As measured, C23H6F10O2S2 (P-1) has a = 8.852, b = 9.699, c = 13.129 Å (293 K, X-ray diffraction, on the paper's own axes). C23H6F10O2S2 (P-1) (at 1 GPa) was studied in rVV10, where its lattice parameter along the a axis equals 8.513 Å, its b-axis lattice constant equals 9.364 Å, its cell parameter along the c axis equals 12.70 Å, its volumetric mass density equals 2.050 g/cm3, its average nearest-neighbour interatomic distance equals 1.323 Å and its minimum first-shell coordination distance d_min of F equals 1.352 Å.

Experiment gives unstrained Cr2B (I4/mcm) a volume of 9.67 Å³/atom (diffraction). Cr2B (I4/mcm) (+2% biaxial strain in the (001) plane) was studied in MS-PBEl, where its average volume per atom equals 9.4 Å³ per atom.